Al4Ga4N5P3 [Pm] (-2.25% uniaxial strain along [001], other dimensions held) was studied in MACE-MPA-0 (machine-learned potential), where its energy relative to the unstrained structure equals 5.250 meV per atom and its uniaxial stress σ (positive in tension) equals -5.352 GPa.
LiBSe2 [P3m1] was studied in LDA, where its lowest optical phonon frequency at Γ (imaginary shown as negative) equals 61.58 1/cm.
Within PW91, Nb [Fm-3m] is found to have a near-Fermi-level density of states (DOS, window half-width ≈ 0.2 eV) of 1.498 states/eV per atom and an avg. Fermi velocity vF of 5.166 10⁵ m/s.
NbHf4 [P-3m1] was studied in PET-OMat-S (machine-learned potential), where its cell volume per atom equals 21.8 Å³/atom.
Within PBEsol, SnHfZn2O6 [R3] (+1.2% biaxial strain in the (11-20) plane) (remark: doubtful) is found to have a directional harmonic mean hole mass ⟨1/mh*⟩⁻¹ of 4.057 mₑ.
Sn4Cu [Ccce] was studied in PBEsol, where its lowest optical phonon frequency at Γ (imaginary shown as negative) equals 35.13 1/cm.
Within PBE, B2 PdCa is found to have a near-Fermi-level density of states (DOS, window half-width ≈ 0.2 eV) of 0.396 states/eV per atom.
Within PBE+D3(BJ), Cd2MgPAs [P3m1] (+3.6% uniaxial strain along [11-20]) (remark: without LO-TO splitting) is found to have a highest-frequency Γ mode without LO–TO splitting of 245 1/cm.
double perovskite TiLa2MgO6 (+3% biaxial strain in the (001) plane, other dimensions held) was studied in PBE, where its average nearest-neighbor distance equals 2.108 Å, its shortest Ti nearest-neighbour distance equals 1.993 Å and its longest Ti bond length in the first coordination shell equals 2.036 Å.
InAlPAs [P3m1] (-2.4% biaxial strain in the (0001) plane) was studied in revPBE+D3(BJ) (remark: without LO-TO splitting), where its highest-frequency Γ mode without LO–TO splitting equals 426 1/cm.
Within LDA, Al3GaO6 [R-3] (R-3 order with 12% unlike pairs) (remark: doubtful: it includes the strain energy of another functional's geometry) is found to have an energy difference ΔE with respect to the R3 ordered configuration of 1.380 meV per atom.
Within PBE, CrCTe [Pmn21] (+2% biaxial strain in the (010) plane) is found to have a cell volume per atom of 15.8 Å³/atom.
When TaBiBa2O6 (R-3) is measured, the band gap is 3.2 eV (film, 40 nm, optical absorption). Within PBE, TaBiBa2O6 [Pmm2] (+1.5% biaxial strain in the (001) plane) is found to have a calculated smallest valence-to-conduction band gap at the same k-point of 2.338 eV.
Within PBE, Ba2SrTi3O9 [Pmm2] (-1% uniaxial strain along [010]) is found to have an energy relative to the unstrained structure of 0.760 meV per atom and a uniaxial stress σ (positive in tension) of -1.917 GPa.
InAlP2 [P-4m2] was studied in PBEsol, where its energy difference ΔE with respect to the R3m ordered configuration equals -13.47 meV per atom.
Experiment gives NbC (cubic, Fm-3m) a density of 7.82 g/cm³ (theoretical (fully dense)). Within PBEsol, NbC [P-6m2] is found to have a density of 7.709 g/cm³, an average nearest-neighbor distance of 2.255 Å, a unit cell dimension a of 3.023 Å, a length of lattice vector c of 2.856 Å and a C-site bond length averaged over the 6 nearest neighbours of 2.255 Å.
ZnAl2O4 [R3m] was studied in PBE, where its calculated energy gap equals 2.59 eV.
In the lab, Zr (P63/mmc) shows a volume of 23.28 Å³/atom (diffraction). Within r2SCAN, alpha-Zr is found to have a cell volume per atom of 23.5 Å³/atom.
Within WC, a 2D slab of ZrNCl (+1.2% biaxial strain in its plane) is found to have a CBM depth below vacuum of 4.74 eV.
Within r²SCAN+D3(BJ), Nb2BiTaLi4O12 [R3] is found to have a cell volume per atom of 10.6 Å³/atom.
Within LAK, AlPtBa [P-6m2] (on the lattice of BaPtSb) is found to have a near-Fermi-level density of states (DOS, window half-width ≈ 0.2 eV) of 0.744 states/eV per atom and an avg. Fermi velocity vF of 4.389 10⁵ m/s.
Within PBE+U, TiZrCa2O6 [Pmm2] is found to have a calculated energy gap of 3.34 eV.
awaruite (FeNi3) (at 7.5 GPa) was studied in EAM (force field) (remark: without LO-TO splitting), where its highest-frequency Γ mode without LO–TO splitting equals 482 1/cm.
Within PBEsol, C54 TiSi2 [Fddd] (+3% biaxial strain in the (001) plane, other dimensions held) is found to have an average nearest-neighbor distance of 2.548 Å, a shortest Ti nearest-neighbour distance of 2.558 Å and a longest Ti bond length in the first coordination shell of 2.825 Å.